Compound; Symmetry; System; Functional; Remark; Result; experimental value
Ga3PtTe; R-3m; -; r2SCAN+D4; -; formation energy -0.51 eV atom⁻¹; -
Au2Ba2Ge; Immm; (121) surface; r²SCAN; -; electron work function 1.94 eV; -
Ga4Gd12O23; Pm; neutral vacant gallium site (Va_Ga), Ga-rich; r²SCAN; -; formation energy E_f 2.23 eV; -
KSrBi(BO3)2; P21/m; -; r2SCAN+rVV10; -; net spin moment 0.00 μ_B/atom; -
Ag2O4SiZn; Pc; -; the study of doping limits (r2SCAN, against HSE06's band edges); -; "p-type doping limit relative to the valence band maximum 0.76 eV; n-type doping limit below the conduction band minimum 0.13 eV"; -
AuCs2In4Tl2; I4/mmm; -; r2SCAN+rVV10; -; bulk modulus B_0 21 GPa; -
Cs4TeO5; I4; (110) surface; r²SCAN; -; ionisation energy 2.63 eV; -
As4CdMg; P222_1; -; r²SCAN; -; "elastic shear modulus 21 GPa; modulus of elasticity 55 GPa"; -
Ta2V2WMo2As2; I4/mmm; -; r2SCAN+rVV10; -; net spin moment 0.00 μ_B/atom; -
cubic double perovskite AlO6Sr2Ta; -; -; MS2; -; net spin moment 0.00 μ_B/atom; -
Mg2TiO4; P4122; interstitial H; the study of a defect (r2SCAN, against HSE06's band edges, with one trapped carrier's self-interaction removed); -; formation energy of the defect with the Fermi level at mid-gap, under growth conditions that favour it 0.63 eV; -
Pt21Rh3Y8; Fm-3m; -; r²SCAN; the magnetic order is undecided; "max. atomic moment 0.46 μB; volume magnetization μ_0M 0.00 T; absolute value of the spin polarization at E_F 0.00 %; lowest energy among non-FM spin configurations, referenced to FM -3 meV per magnetic atom"; -
GeP2Zn; P-4m2; -; r²SCAN; -; bulk modulus B_0 85 GPa; GeP2Zn (I-42d): bulk modulus 79 GPa (energy-dispersive x-ray diffraction in a diamond anvil cell)
C6Sc4SiTa4; P2/m; helium interstitial defect (He_i); r²SCAN; in a cell of 30 atoms; "interstitial helium binding energy -0.81 eV; lattice volume expansion due to a single helium interstitial 4.9 Å^3"; -
Li2Pt2B; P4/mbm; -; r²SCAN; -; formation energy -0.64 eV atom⁻¹; -
K3Na3LiAl3Ge2O12; P1; -; r²SCAN; -; "energy gain upon hole self-trapping 1.40 eV; hole polaron level above the VBM 3.00 eV"; -